DFT results

Q: What does HSE06 hybrid DFT give for a sheet of CuSnO2?
A: The net spin moment is 0.25 Bohr magnetons per atom.

Q: What does r2SCAN meta-GGA give for the (100) surface plane of Fe<sub>3</sub>NiP<sub>2</sub> (Pmn2<sub>1</sub>, orthorhombic) (7.0 Å thick film)?
A: The net spin moment is 1.10 Bohr magnetons per atom.

Task: estimate the DFT (PBE) result for the (11-20) surface of GdInN2 (R-3m) (7.0 Å film).
Answer: net spin moment 1.75 Bohr magnetons per atom

Task: estimate the DFT (PBEsol) result for the (010) surface plane of VGeO<sub>4</sub> (Cmmm, orthorhombic) (9.7 Å thick film).
Answer: net spin moment 0.16 Bohr magnetons per atom

Q: What does r2SCAN meta-GGA give for SrEuSiGe3 (Imm2)?
A: The net spin moment is 1.14 Bohr magnetons per atom.

Q: What does DFT (PBE) give for TiVMn<sub>2</sub>B<sub>2</sub> (Fmm2, orthorhombic)?
A: The net spin moment is 0.06 Bohr magnetons per atom.

Q: What does DFT (PBEsol) give for Sr2HfRuO6 (I4/m)?
A: The net spin moment is 0.20 Bohr magnetons per atom.

Q: What does DFT (PBEsol) give for a (100)-oriented film of Fe<sub>2</sub>Ni<sub>3</sub> (~7 Å thick ({211} of the parent cubic lattice))?
A: The net spin moment is 1.51 Bohr magnetons per atom.

Task: estimate the DFT (PBEsol) result for the (001) surface plane of FeCoP (Pnma, orthorhombic) (6.5 Å thick film).
Answer: net spin moment 0.70 Bohr magnetons per atom

Task: estimate the optB86b-vdW result for a (001) film of Mo2Fe (about 13 Å thick ({110} on the underlying cubic axes), with W for the outermost Mo).
Answer: net spin moment 0.66 Bohr magnetons per atom

Q: What does DFT (PBE) give for the (111) surface plane of Ni (nickel) (8.1 Å thick film)?
A: The net spin moment is 0.68 Bohr magnetons per atom.

Task: estimate the DFT (PBE) result for the (110) surface plane of YCu<sub>2</sub>Er (Fm-3m, cubic) (4.8 Å thick film).
Answer: net spin moment 0.83 Bohr magnetons per atom

Q: What does DFT (PBE) give for the (11-20) surface plane of O3-sodium ferrite (4.6 Å thick film) (remark: not the ground state)?
A: The net spin moment is 0.95 Bohr magnetons per atom.

Q: What does DFT (PBE) give for CoAgAl (P3m1, trigonal)?
A: The net spin moment is 0.37 Bohr magnetons per atom.

Q: What does PBE+D2 give for an atomically thin sheet of VAsBr (P3m1, trigonal) (N = 2 layers)?
A: The net spin moment is 0.20 Bohr magnetons per atom.

Task: estimate the DFT (PBE) result for MnMoN<sub>2</sub> (P6<sub>3</sub>/mmc, hexagonal).
Answer: net spin moment 0.58 Bohr magnetons per atom

Task: estimate the r2SCAN meta-GGA result for Ir<sub>2</sub>Co<sub>3</sub> (Immm, orthorhombic).
Answer: net spin moment 1.24 Bohr magnetons per atom

Task: estimate the B3LYP result for an atomically thin sheet of MnZnCl<sub>4</sub> (C2/m, monoclinic) (N = 2 layers).
Answer: net spin moment 0.83 Bohr magnetons per atom

Task: estimate the DFT (PBE) result for CoCu (C2/m).
Answer: net spin moment 0.80 Bohr magnetons per atom

Q: What does rev-vdW-DF2 give for an atomically thin sheet of NiGa<sub>2</sub>S<sub>4</sub> (nickel thiogallate) (P-3m1, trigonal) (thickness 1 layer) (remark: doubtful: the smearing may have much effect on the result)?
A: The net spin moment is 0.26 Bohr magnetons per atom.

Q: What does vdW-DF-cx give for the (001) surface plane of PdNi<sub>5</sub> (P2/m, monoclinic) (18.3 Å thick film)?
A: The net spin moment is 0.62 Bohr magnetons per atom.

Task: estimate the revPBE result for MnCoFe5Ni (P4/mmm).
Answer: net spin moment 2.10 Bohr magnetons per atom

Q: What does DFT (PBE) give for FeNi (Pm-3m, cubic)?
A: The net spin moment is 1.71 Bohr magnetons per atom.
As measured, Fe0.5Ni0.5 (alloy, Fm-3m) has a saturation moment per atom of 1.69 μB (experimental value quoted from Swartzendruber et al.).

Q: What does r2SCAN meta-GGA give for the (001) surface of NbCrP (Pnma) (3.7 Å film)?
A: The net spin moment is 0.28 Bohr magnetons per atom.

Task: estimate the rev-vdW-DF2 result for an atomically thin sheet of FeNiCl<sub>4</sub> (C2/m, monoclinic) (thickness 1 layer).
Answer: net spin moment 1.00 Bohr magnetons per atom

Q: What does r2SCAN meta-GGA give for the (110) surface plane of CoPtAl<sub>2</sub> (P4/mmm, tetragonal) (4.2 Å thick film)?
A: The net spin moment is 0.33 Bohr magnetons per atom.

Task: estimate the r2SCAN meta-GGA result for Co<sub>2</sub>Cu<sub>2</sub>Al (Imm2, orthorhombic).
Answer: net spin moment 0.61 Bohr magnetons per atom

Task: estimate the DFT (PBE) result for CoAu<sub>3</sub> (Pm-3m, cubic) (remark: not the ground state).
Answer: net spin moment 0.48 Bohr magnetons per atom

Q: What does DFT (PBE) give for a (111)-oriented film of MnNi<sub>3</sub> (~8 Å thick)?
A: The net spin moment is 1.29 Bohr magnetons per atom.

Q: What does DFT (PBE) give for the (110) surface plane of CoNiAl<sub>2</sub> (P4/mmm, tetragonal) (6.1 Å thick film)?
A: The net spin moment is 0.06 Bohr magnetons per atom.

Task: estimate the PBE0+D3(BJ)-ATM result for VHf<sub>2</sub>NbO<sub>8</sub> (I-4, tetragonal).
Answer: net spin moment 0.17 Bohr magnetons per atom

Task: estimate the DFT (PBEsol) result for the (100) surface plane of FeAlF<sub>5</sub> (Immm, orthorhombic) (7.2 Å thick film).
Answer: net spin moment 0.57 Bohr magnetons per atom